DFT results

1. Ti3Co2Au3 (P-62m), (10-10) surface, 11.8 Å film: DFT-r2SCAN mean nearest-neighbour distance 2.507 angstrom, slab thickness between the outermost nuclei 10.30 angstrom, min. internuclear distance 2.323 angstrom
2. InAu6 (P4/mmm), Ga(In) center, 1 in 4: PET-MAD-S 1.6 (machine-learned potential) substitution energy E_sub 0.24 eV
3. Nb2SrBa3O9 (P-3m1), Au(Nb) center, 1 in 4: GW (G₀W₀@r²SCAN) computed largest Eg near the Fermi energy 4.039 eV, computed energy of the lowest unoccupied state relative to the highest occupied state 4.039 eV
4. Sc2WBiO8 (Cmmm): WC average DOS within approximately ±0.4 eV of the Fermi level 0.115 states/eV per atom
5. AlCo3WTi2Ge2 (Pm): DFT-PBEsol volume per atom 13.3 Å³/atom
6. Pd3Ge4(11-20) surface (R-3m), 7.9 Å film: DFT-PBEsol work function φ 4.66 eV
7. SnRa2 (Fm-3m): r²SCAN+SOC volume per atom 53.8 Å³/atom
8. ordered Ga0.75Al0.25N(11-20) surface (R3m), 4.7 Å film: DFT (LDA) computed direct gap Eg,dir 1.269 eV [expt.: Ga0.75Al0.25N (alloy, P63mc): band gap = 3.95 eV (film, 106 nm, 300 K, spectroscopic ellipsometry)]